Calculated properties

GeSi3O8 [C2/m], +0.5% biaxial strain in the (100) plane by CHGNet 0.3.0 (machine-learned potential) → volume per atom 8 Å3/atom
MgSe [P63mc] by r2SCAN meta-GGA → volume per atom 26 Å3/atom
CoZnTe2 [P3m1], +1.5% biaxial strain in the (11-20) plane by GGA-PBE → cell length a 4.255 Å, lattice parameter c 7.112 Å, ρ 5.736 g/cm^3, mean nearest-neighbor separation 2.587 Å, shortest Zn–X distance (X in the first shell) 2.650 Å, longest Zn–X distance (X = first-shell neighbor) 2.702 Å
CaF2-type NiSi₂, at 1.5 GPa by GGA-PBEsol (remark: without LO-TO splitting) → maximum zone-center phonon frequency (no LO-TO splitting) 341 cm-1
monoclinic ZnMnPI [#8] by BLYP → density of states within about 0.4 eV of the Fermi energy 0.200 states/eV per atom, maximum site-projected spin moment 4.215 Bohr magnetons
trigonal Mg₂GeO₄ [#164], -1% isotropic strain within the (0001) plane by r2SCAN meta-GGA → calculated energy band gap 4.1 eV; vs expt.: Mg2GeO4 (spinel, Fd-3m): optical gap = 5.1 eV (film, spectroscopic ellipsometry)
Au3Ag2In2Sn2 [Imm2], -0.75% biaxial strain in the (100) plane by GGA-PBE → volume per atom 24 Å3/atom
orthorhombic Ni [#63] by DFT-LDA (remark: doubtful: it includes the strain energy of another functional's geometry) → ΔE vs. FCC 228.7 meV per atom
rhombohedral SnCdO₃ [#155], +3% (11-20) biaxial strain, out-of-plane dimension fixed by PBE0@PBE → calculated smallest direct gap 2.355 eV; vs expt.: unstrained SnCdO3 (Pnma): optical gap = 3.0 eV (at an unstated temperature)
tetragonal Al₄Ba [#139], +4.5% (001) biaxial strain, out-of-plane dimension fixed by GGA-PBE → density of states within about 0.2 eV of the Fermi energy 0.321 states/eV per atom
orthorhombic PbSnGe₂ [#25], -1.6% isotropic strain within the (100) plane by GGA-PBEsol → lowest zone-center optical phonon frequency (negative if imaginary) 23.15 cm-1
NbTa2MoS8 [P-6m2] by MS2 (remark: doubtful: it includes the strain energy of another functional's geometry) → formation energy from the elements -1.0 eV per atom
alpha-BeCl2 [Ibam], +3.6% biaxial strain in the (001) plane by DFT-LDA → calculated smallest direct gap 6.456 eV
MoWS4 [P-6m2], -0.5% biaxial strain in the (0001) plane by PBE+D3(BJ) → calculated energy band gap 0.8 eV; vs expt.: unstrained MoWS4 (alloy, P63/mmc): band gap = 1.4 eV (photoluminescence at ambient conditions)
monoclinic ordered GeS₁.₅Te₀.₂₅Se₀.₂₅ [#6] by r2SCAN+rVV10 → calculated energy band gap 0.0 eV
tetragonal Bi₃Eu [#123], +0.75% isotropic strain within the (001) plane by GGA-PBEsol → volume per atom 30 Å3/atom
orthorhombic NiSb₂ [#58], +2.4% (001) biaxial strain, out-of-plane dimension fixed by GGA-PBE → density of states within about 0.2 eV of the Fermi energy 0.473 states/eV per atom, average of the two in-plane principal stresses (tension taken as positive) 4.367 GPa
tetragonal TaBiO₄ [#141], -2% uniaxial deformation along [001] by PET-OMAD-S+D3(BJ) (machine-learned potential) → strain energy per atom 3.895 meV per atom, uniaxial stress σ (positive in tension) -4.094 GPa
B-Nb2O5 [C2/c], +2% uniaxial strain along [010] by GGA-PBE → conduction-band effective mass 1.23 m_0; vs expt.: Nb2O5 (α): electron mass = 4 m_e (oxygen-deficient, n-type, Seebeck effect)
LaSc2LuO6 [R3] by MACE-MPA-0+D3(BJ) (machine-learned potential) (remark: without LO-TO splitting) → maximum zone-center phonon frequency (no LO-TO splitting) 639 cm-1
cubic ordered Sc₀.₂₅Al₀.₇₅N [#215], same cell size and shape as GaAl₃N₄ by GGA-PBE (remark: without LO-TO splitting) → maximum zone-center phonon frequency (no LO-TO splitting) 740 cm-1
monoclinic ordered Zr₀.₂₅Ti₀.₇₅O₂ [#10] by GGA-PBE (remark: doubtful: it includes the strain energy of another functional's geometry) → formation energy from the elements -3.1 eV per atom
orthorhombic RbK₅S₆ [#38], -4.5% isotropic strain within the (100) plane by r2SCAN+D4 → calculated smallest direct gap 1.863 eV
Zn6WO8 [Fm-3m], at 6 GPa by GGA-PBE → calculated energy band gap 0.0 eV